[DFT-HSE06] Li2I2O8 [P1, #1]: calculated least direct gap = 3.71 eV
[DFT-r2SCAN] Li2AlF5 [P-3]: calculated least direct gap = 9.20 eV
[DFT-HSE06] Bi3Se4Br [P2_1/m, #11]: calculated least direct gap = 1.55 eV
[r2SCAN+rVV10] Zr3Ni3Sb4 [I-43d]: calculated least direct gap = 0.78 eV
[DFT-HSE06] BaY2F8 [C2/m]: calculated least direct gap = 9.59 eV
[DFT-r2SCAN] lithium manganese hydride (LiMnH3) [R3c, #161]: calculated least direct gap = 1.99 eV
[DFT-HSE06] PtClF [P2_1, #4]: calculated least direct gap = 2.91 eV
[DFT-HSE06] CoNaSi2O6 [C2/c, #15]: calculated least direct gap = 4.17 eV
[r2SCAN+rVV10] beta-zirconium nitride chloride: calculated least direct gap = 2.43 eV [observed: smallest direct gap = 3.4 eV (at an unstated temperature, by optical absorption)]
[DFT-HSE06] calcium magnesium phosphide (Ca2MgP2) [Pnma, #62]: calculated least direct gap = 2.07 eV
[r2SCAN+rVV10] cesium manganese iodide [Pm-3m, #221]: calculated least direct gap = 2.13 eV
[DFT-HSE06] Lu9Sr3O15N [Pm, #6]: calculated least direct gap = 4.06 eV, density = 9.05 g/cm³, energy above competing phases = 46 meV/atom
[DFT-PBE] barium manganese vanadium fluoride (BaMnVF6) [F-43m, #216]: calculated least direct gap = 1.32 eV
[DFT-HSE06] cesium palladium bromide (Cs4PdBr2) [I-42d, #122]: calculated least direct gap = 1.78 eV
[HSE06+D3] SrGeOSe2 [P2_12_12_1, #19]: calculated least direct gap = 3.46 eV, density = 4.77 g/cm³ [observed: band gap = 3.16 eV (UV-vis diffuse reflectance), density = 4.6 g/cm³ (orthorhombic, X-ray diffraction)]
[DFT-r2SCAN] SrGeTeO6 [P312, #149]: calculated least direct gap = 4.20 eV
[DFT-r2SCAN] Li4MoAs3 [C2/m]: calculated least direct gap = 0.49 eV
[DFT-HSE06] potassium sulphate [Fd-3m, #227]: calculated least direct gap = 5.58 eV
[DFT-HSE06] lithium dititanate [P4/nmm, #129]: calculated least direct gap = 5.19 eV, density = 3.13 g/cm³, energy above competing phases = 34 meV/atom [observed: Li2Ti2O5 (cubic): density = 3.5 g/cm³]
[DFT-HSE06] RbSbTe2 [P6_3/mmc, #194]: calculated least direct gap = 1.56 eV
[HSE06+D3] rubidium lanthanum iodide (RbLa2I5) [I4/mcm, #140]: calculated least direct gap = 0.79 eV, density = 5.80 g/cm³, energy above competing phases = 37 meV/atom
[DFT-HSE06] K3SeS2 [P31m, #157]: calculated least direct gap = 2.55 eV
[DFT-HSE06] YBi3Se3S3 [C2/m]: calculated least direct gap = 1.49 eV
[DFT-HSE06] Mo2SeI2 [P1]: calculated least direct gap = 1.93 eV
[DFT-HSE06] Pb2CaTeO6 [R-3, #148]: calculated least direct gap = 4.34 eV, density = 7.83 g/cm³ [observed: Pb2CaTeO6 (monoclinic): density = 7.888 g/cm³ (X-ray density)]
[DFT-HSE06] LuSbO4 [P2/c, #13]: calculated least direct gap = 4.43 eV
[r2SCAN+U] lithium calcium silicate [I-42m, #121]: calculated least direct gap = 6.73 eV
[r2SCAN+U] aluminum chromium oxide (AlCrO4) [Cmcm, #63]: calculated least direct gap = 0.18 eV
[DFT-HSE06] Cs4PdIBr [I212121]: calculated least direct gap = 1.71 eV
[DFT-HSE06] ordered Cs1.5K0.5O [R-3m, #166]: calculated least direct gap = 2.08 eV, density = 3.87 g/cm³, energy above competing phases = 4 meV/atom
[DFT-HSE06] cesium manganese sulfide (Cs2Mn3S4) [Ibam, #72]: calculated least direct gap = 3.69 eV, density = 3.75 g/cm³ [observed: density = 3.86 g/cm³ (orthorhombic, single crystal, X-ray)]
[DFT-r2SCAN] lead palladium fluoride (PbPdF8) [P-1, #2]: calculated least direct gap = 2.05 eV